First-principles data

crystal; symmetry; system; lab value; functional; remark; result
InSmBa2Se5; Cmc21; -; volume 29.67 Å³/atom (153 K, diffraction); BLYP; -; volume per atom 34 Å^3/atom
BaZnOS; Cmcm; -; a = 3.962, b = 12.854, c = 6.117 Å (240 K, diffraction, on the paper's own axes); PBE0; -; "a-axis lattice constant 3.961 Å; lattice parameter b 12.911 Å; lattice constant c 6.119 Å"
YAB (YAl3B4O12); R32; -; -; vdW-DF2; -; compression modulus 179 GPa
chalcopyrite MnGeAs2; -; -; -; B3LYP; -; volume per atom 25 Å^3/atom
Pb2O3; P21/c; -; formation enthalpy -491.7 kJ/mol, or -1.019 eV/atom (298 K); BLYP; -; formation energy -1.0 eV per atom
FeGdO3 perovskite; -; -; -; revPBE+D3; the highest of several in any direction; Γ-point LO phonon wavenumber 555 cm^-1
ZnLi2Ge; F-43m; -; a = 6.114 Å (diffraction); rev-vdW-DF2; -; a-axis lattice constant 6.129 Å
NbI5; P-1; after r2SCAN+rVV10 structural relaxation; -; G0W0 from r2SCAN; -; theoretical Eg^dir 1.76 eV
NiLa3; Pnma; -; formation enthalpy -52.1 kJ/mol; LAK; -; formation energy -0.1 eV per atom
La3Se4; I-43d; -; formation enthalpy -1340 kJ/mol (298 K); PBE+D3; -; formation energy -2.1 eV per atom
filled skutterudite CeFe4P12; Im-3; -; -; optB88-vdW; -; volume per atom 14 Å^3/atom
NiLa; Cmcm; -; a = 3.907, b = 10.81, c = 4.396 Å (on the paper's own axes); r2SCAN; -; "a-axis lattice constant 3.828 Å; lattice parameter b 10.953 Å; lattice constant c 4.344 Å"
InBiBa2S5; Cmc21; -; a = 4.253, b = 18.252, c = 12.685 Å (293 K, diffraction, on the paper's own axes); vdW-DF3-opt2; -; "a-axis lattice constant 4.175 Å; lattice parameter b 18.301 Å; lattice constant c 12.711 Å"
InGdBa2Te5; Cmc21; -; -; RPBE; -; theoretical energy band gap 0.8 eV
β-SrCN2; -; -; -; RPBE; -; theoretical Eg^dir 4.31 eV
Al4BaSe7; Pc; -; -; LAK; -; theoretical energy band gap 3.2 eV